{"compound": "AuZnI3", "space_group": "C2/m", "method": "GW (G0W0 from r2SCAN)", "remark": "doubtful: the cell's symmetry or starting geometry may have kept it from a lower structure", "calculated direct band gap [eV]": 2.246, "median energy of optical transitions [eV]": 6.682}
{"compound": "RbLi3Ga4H4", "space_group": "Pm, #6", "method": "ωB97X", "remark": "doubtful", "calculated direct band gap [eV]": 4.492}
{"compound": "tetragonal AgGaS2", "system": "+3% [100] uniaxial strain, lateral dimensions fixed", "method": "SOGGA11", "calculated direct band gap [eV]": 1.457, "expt.": "unstrained AgGaS2 (I-42d): band gap 2.56 eV"}
{"compound": "2H-SnS2", "space_group": "P-3m1", "system": "+2.4% shear strain between [1-100] and [11-20]", "method": "HSE06+D3", "calculated direct band gap [eV]": 2.806, "hole eff. mass (directional harmonic avg.) [m_0]": 0.551, "strain energy per atom [meV/atom]": 2.074, "τ [GPa]": 1.172, "expt.": "unstrained SnS2 (CdI2 type, P-3m1): smallest direct gap 2.88 eV (single crystal, forbidden direct transitions, optical absorption)"}
{"compound": "Mg2SiS4", "space_group": "P-3m1", "system": "-1% uniaxial strain along [11-20]", "method": "PBE0", "calculated direct band gap [eV]": 4.115}
{"compound": "C8H12O4", "space_group": "P-1", "method": "HSE06+D3(BJ)", "calculated direct band gap [eV]": 5.139}
{"compound": "Ag3PSe4", "space_group": "Pmn21, #31", "system": "+1.6% equibiaxial strain in (100)", "method": "DFT-PBEsol", "calculated direct band gap [eV]": 0.415}
{"compound": "SrSnHf2O6", "space_group": "R3, #146", "method": "GW (G0W0 from HSE06)", "calculated direct band gap [eV]": 4.804}
{"compound": "N", "space_group": "R-3c, #167", "method": "DD-RSH-CAM", "calculated direct band gap [eV]": 15.02, "expt.": "N2 (Pa-3): optical gap 8.5 eV (film, 6 K, VUV absorption)"}
{"compound": "C20H12F2N4O4", "space_group": "C2/c, #15", "system": "+1% equibiaxial strain in (100)", "method": "RS-DDH", "calculated direct band gap [eV]": 3.695}
{"compound": "RhTeBr", "space_group": "R3m, #160", "method": "DFT-HSE06", "calculated direct band gap [eV]": 2.071, "hole eff. mass (directional harmonic avg.) [m_0]": 0.807}
{"compound": "BaLaS2H", "space_group": "P4/nmm, #129", "system": "lattice fixed to that of BaLaS2F", "method": "DFT-HSE06", "calculated direct band gap [eV]": 1.000}
{"compound": "Cs2PdHgBr6", "space_group": "I4/mmm, #139", "system": "ε_[100] = -3%, uniaxial", "method": "GW (G0W0 from PBEsol)", "calculated direct band gap [eV]": 2.210}
{"compound": "C6H8N2O2", "space_group": "P21/c, #14", "system": "-2% equibiaxial strain in (010)", "method": "r2SCAN+D3(BJ)", "calculated direct band gap [eV]": 2.440}
{"compound": "HgCd3Se4", "space_group": "R3m, #160", "method": "DFT-HSE06", "calculated direct band gap [eV]": 0.890}
{"compound": "LiAlTiSe4", "space_group": "I-4", "method": "DFT-HSE06", "calculated direct band gap [eV]": 2.661, "median energy of optical transitions [eV]": 5.650}
{"compound": "CaLaAuSSe2", "space_group": "Cmcm, #63", "system": "at a pressure of 4 GPa", "method": "DFT-r2SCAN", "calculated direct band gap [eV]": 1.520}
{"compound": "C10H9NO2", "space_group": "P21, #4", "method": "HISS", "calculated direct band gap [eV]": 4.612}
{"compound": "C8H12N4", "space_group": "P-1, #2", "system": "at a pressure of 1 GPa", "method": "DD-r2SCANH", "calculated direct band gap [eV]": 7.255}
{"compound": "HfTi2Se6", "space_group": "C2/m, #12", "system": "-1.6% equibiaxial strain in (001)", "method": "DFT-HSE06", "remark": "doubtful", "calculated direct band gap [eV]": 0.674}
{"compound": "Li2O", "space_group": "Pnma", "system": "-1.5% biaxial strain in the (100) plane", "method": "DFT-HSE06", "calculated direct band gap [eV]": 7.884, "hole eff. mass (directional harmonic avg.) [m_0]": 1.425, "strain energy per atom [meV/atom]": 2.541, "average in-plane normal stress (+ tensile, − compressive) [GPa]": -2.978}
{"compound": "SrZrO3", "space_group": "Pnma", "system": "-1.2% uniaxial strain along [100]", "method": "DFT (LDA)", "calculated direct band gap [eV]": 3.625}
{"compound": "Ca4PBiS", "space_group": "I4mm, #107", "system": "at a pressure of 1 GPa", "method": "optB86b-vdW", "calculated direct band gap [eV]": 0.853}
{"compound": "pyrite-type SiN2", "system": "+2.4% equibiaxial strain in (001)", "method": "DFT-HSE06", "calculated direct band gap [eV]": 7.140, "strain energy per atom [meV/atom]": 21.13, "average in-plane normal stress (+ tensile, − compressive) [GPa]": 18.93}